DFT results

| Compound | Symmetry | Case | expt. | Functional | Remark | Result |
|---|---|---|---|---|---|---|
| monoclinic rubidium diuranate | P2₁/c | - | volume = 17.53 Å³/atom (diffraction) | r2SCAN | - | volume 17.9 Å³/atom |
| rhombohedral sodium bismuth disulfide | R-3m | - | NaBiS2 (alloy, Fm-3m): band gap = 1.4 eV (nanostructure, optical absorption) | HSE06 | - | calculated band gap 2.12 eV |
| orthorhombic HfNb₂B₄ | Immm | - | - | r2SCAN | - | density 8.99 g/cm³; energy above competing phases 12 meV/atom; cohesive energy 7.22 eV/atom; states at Fermi level 0.14 per eV per atom |
| cation-first junction between MgZn₂CdSe₄ and underlying Ga₃InAs₄ held at +1% strain | - | - | - | VASP (LAK) | positive if it keeps its carrier in the second material | valence band offset 1.46 eV; conduction band offset -0.0281 eV |
| cubic Zr₂TcOs(110) | Fm-3m | - | - | r2SCAN | - | work function 4.25 eV |
| rhombohedral Ba₂CaBiO₆ | R-3 | - | - | r2SCAN | - | largest atomic moment 0.16 μB; magnetisation 0.07 T; size of the spin polarisation at Fermi level 100 %; lead of parallel spins over the best other order 10.3 meV per magnetic atom |
| orthorhombic Nd₂Os₂SnC | Immm | - | - | r2SCAN | - | volume 21.6 Å³/atom |
| tetragonal LaOCl | P4/nmm | - | volume = 19.47 Å³/atom (293 K, diffraction) | r2SCAN | - | volume 19.6 Å³/atom |
| orthorhombic cesium stannate(001) | Cmcm | - | - | vdW-DF-cx | - | surface energy 0.59 J/m2 |
| Ge:Ga ([Ga] = 10^19.85 cm⁻³) grown at 900 °C | - | - | - | HSE (25% exact exchange in Si, 33% in Ge) defect energies with mass action | in holes, at the solubility limit | log10 of the doping limit per cm³ 20.72 |
| α-B | R-3m | - | - | r2SCAN | - | net magnetic moment 0.00 μB/atom |
| Re3As7 | Im-3m | compare: mixture | - | PBEsol against the same mixture | - | energy in PBEsol above the mixture of its competing phases -42 meV per atom |